Calculated properties

CdS2Sn (space group P4/mmm) was studied in rVV10, where its density of electronic states g(E) within roughly 0.4 eV on either side of the Fermi level equals 0.176 states/eV per atom and its Γ-point frequency of the computational cell's topmost phonon branch equals 233.8 cm^-1. Within WC, MnPd2 (space group C2/m) (remark: not the ground state) is found to have a magnetic moment of 1.51 μ_B/atom. BCo2 (space group I4/mcm) was studied in MS1, where its density of electronic states g(E) within roughly 0.2 eV on either side of the Fermi level equals 0.365 states/eV per atom, its DOS spin polarization near EF equals -12.30 % and its maximum site-projected spin moment equals 1.349 μ_B. Measurements on it find an ordered moment of 0.764 μB (for Co, saturation magnetization). HfMnPd2 (space group I4/mmm) was studied in DFT-r2SCAN (remark: doubtful: differences from other cells or methods may come from unequal k-meshes, smearings or other settings; without LO-TO splitting), where its highest-frequency Γ mode without LO–TO splitting equals 208 cm^-1.